Crystal & Symmetry & Functional & Lowest optical phonon at Γ (negative if imaginary) by r2SCAN [cm⁻¹] & Highest phonon at Γ without the LO shift by r2SCAN [cm⁻¹] & Lowest phonon among the waves that double the cell (negative if imaginary) by r2SCAN [cm⁻¹] & Most imaginary phonon (negative, or 0 if there is none) by r2SCAN [cm⁻¹] & Top of the phonon spectrum by r2SCAN [cm⁻¹] & Mean phonon frequency by r2SCAN [cm⁻¹] & measured \\
\hline
SiO2 & P61 & r²SCAN, harmonic & 47 & 1228 & 34 & 0 & 1253 & 565 & SiO2 (P42/mnm): highest zone-centre phonon = 966.2 cm⁻¹ (Raman) \\